DFT results

[PBE+D3(BJ)] NbWMo₂O₈ [P1]: calculated density = 7.094 g/cm³, avg. NN distance rNN = 2.032 Å, cell parameter a = 5.192 Å, b-axis length = 5.724 Å, unit-cell parameter c = 5.724 Å, average distance from W to its 6 nearest neighbors = 2.029 Å
[DFT-PBEsol] Cs5RbAu2Ge8 [Pm]: calculated density = 5.182 g/cm³, avg. NN distance rNN = 2.929 Å, cell parameter a = 6.105 Å, b-axis length = 7.086 Å, unit-cell parameter c = 12.78 Å, β (conventional cell) = 90.55 degrees
[DFT-r2SCAN] Zn₅CdW₂N₈ [P1]: calculated density = 7.495 g/cm³, avg. NN distance rNN = 1.946 Å, cell parameter a = 5.392 Å, b-axis length = 5.732 Å, unit-cell parameter c = 6.589 Å, average distance from Zn to its 4 nearest neighbors = 2.046 Å
[DFT-PBE] LaYRe₄Si₂C₂ [Amm2]: calculated density = 10.83 g/cm³, avg. NN distance rNN = 2.229 Å, cell parameter a = 7.334 Å, b-axis length = 4.013 Å, unit-cell parameter c = 10.97 Å, average distance from Y to its 4 nearest neighbors = 2.714 Å
[DFT-PBE] GeSn₃Si₂N₈ [Pm]: calculated density = 5.038 g/cm³, avg. NN distance rNN = 1.847 Å, cell parameter a = 8.369 Å, b-axis length = 3.205 Å, unit-cell parameter c = 8.432 Å, β (conventional cell) = 119.6 degrees
[DFT-r2SCAN] Pt₄Bi₃Sb₅ [R3]: calculated density = 11.62 g/cm³, avg. NN distance rNN = 2.716 Å, cell parameter a = 9.287 Å, unit-cell parameter c = 11.57 Å, average distance from Bi to its 4 nearest neighbors = 2.822 Å, average distance from Sb to its 4 nearest neighbors = 2.747 Å
[DFT-PBE] TlGaSe2 [I4/mcm]: calculated density = 6.497 g/cm³, avg. NN distance rNN = 2.668 Å, cell parameter a = 8.224 Å, unit-cell parameter c = 6.531 Å, average distance from Ga to its 4 nearest neighbors = 2.470 Å; vs measured: density = 6.72 g/cm³ (TlSe type, high-pressure form II, directly measured density), a = 8.053, c = 6.417 Å
[DFT-PBEsol] Mg₂Cd₂SnSiO₈ [Imm2]: calculated density = 5.574 g/cm³, avg. NN distance rNN = 1.905 Å, cell parameter a = 6.041 Å, b-axis length = 6.253 Å, unit-cell parameter c = 8.646 Å, average distance from Mg to its 6 nearest neighbors = 2.153 Å
[DFT-PBE] Zr₂HfNbO₈ [I4̄2m]: calculated density = 7.090 g/cm³, avg. NN distance rNN = 2.042 Å, cell parameter a = 5.103 Å, unit-cell parameter c = 10.47 Å, average distance from Nb to its 4 nearest neighbors = 1.978 Å, average distance from Hf to its 4 nearest neighbors = 2.134 Å
[DFT-PBE] SnGeSi2O8 [C2]: calculated density = 3.213 g/cm³, avg. NN distance rNN = 1.683 Å, cell parameter a = 7.274 Å, b-axis length = 7.257 Å, unit-cell parameter c = 7.353 Å, β (conventional cell) = 90.03 degrees
[DFT-r2SCAN] KRb₂Bi [F4̄3m]: calculated density = 4.017 g/cm³, avg. NN distance rNN = 3.831 Å, cell parameter a = 8.848 Å, average distance from Rb to its 8 nearest neighbors = 3.831 Å, average distance from K to its 8 nearest neighbors = 3.831 Å
[DFT-r2SCAN] Pb₁₀ZnCdTe₁₂ [C2/m]: calculated density = 7.812 g/cm³, avg. NN distance rNN = 3.108 Å, cell parameter a = 15.13 Å, b-axis length = 13.63 Å, unit-cell parameter c = 7.903 Å, β (conventional cell) = 99.53 degrees